Calculated properties

r²SCAN+rVV10 predicts that Tl2SeO4 (space group C2) has a mean atomic volume of 18.1 A^3/atom. In the lab, Tl2SeO4 (Pnma) shows a volume of 18.84 Å³/atom (291 K, diffraction). r²SCAN+rVV10 predicts that PdSe2 (space group C2/m) has a magnetic moment per atom of 0.00 μB per atom. TASK predicts that B2O3 (space group Cc) has a calculated energy difference ΔE_g between the smallest direct and fundamental band gaps in TASK of 0.10 eV. GGA-PBE predicts that GdCu3S3 (space group R-3) has a volumetric mass density of 5.85 g/cc, an energy relative to the most stable decomposition products of -6 meV per atom and an energy of cohesion of 4.22 eV/atom. When GdCu3S3 (monoclinic) is measured, the density is 5.8 g/cm³ (X-ray). HSE predicts that KMnCl2F2 (space group C2/m) has a calculated VBM–CBM gap of 3.20 eV. DFT-LDA gives α-MoSi2 (compare: mixture) a V_LDA of 13.06 A^3/atom and an E_f (LDA) of -0.591 eV/atom. Experimentally, MoSi2 (I4/mmm) has a volume of 13.42 Å³/atom (diffraction) and a formation enthalpy of -31.48 kcal/mol (298 K). r²SCAN gives GdCo5 (space group P6/mmm) a volumetric mass density of 9.02 g/cc, an energy relative to the most stable decomposition products of 0 meV per atom, an energy of cohesion of 4.67 eV/atom and a DOS(E_F) of 1.20 per eV per atom. In the lab, it shows a density of 8.8 g/cm³ (CaCu5 type). r²SCAN gives Co7Ge (space group P-6m2) a magnetic moment per atom of 1.48 μB per atom. r²SCAN predicts that TaO2F (space group Pmma) has a mean atomic volume of 15.0 A^3/atom. HSE predicts that BaAlF5 (space group P21) has a calculated VBM–CBM gap of 10.01 eV. r²SCAN gives AgCo2CrSe4 (space group C2/m) a volumetric mass density of 5.56 g/cc and an energy of cohesion of 3.65 eV/atom. GGA-PBE predicts that RhAl2 (space group Fm-3m) has an E_f of -0.67 eV/atom. GGA-PBE predicts that RbFeBr3 (space group Amm2) has a largest atomic magnetic moment of 3.42 μB, a spontaneous magnetization of 0.00 T and a ferromagnetic stabilization energy relative to the lowest competing magnetic order of -15 meV per magnetic atom. In the lab, RbFeBr3 (P63cm) shows an ordered moment of 2.7 μB (powder, for Fe, 1.7 K, collinear model, one-third of Fe moments zero, neutron diffraction). PBE force theorem, Monte Carlo predicts that LiCuFe2Se4 (space group Pc) (transition: Curie) has a magnetic ordering temperature T_C (force theorem) of 1021 K. r²SCAN+U gives orthorhombic perovskite CaCoO3 a largest atomic magnetic moment of 2.29 μB, a spontaneous magnetization of 0.00 T, a Fermi-level spin polarization magnitude of 0.0 % and a ferromagnetic stabilization energy relative to the lowest competing magnetic order of -13 meV per magnetic atom. r²SCAN gives CaPt5Sb (space group R-3m) a mean atomic volume of 18.3 A^3/atom.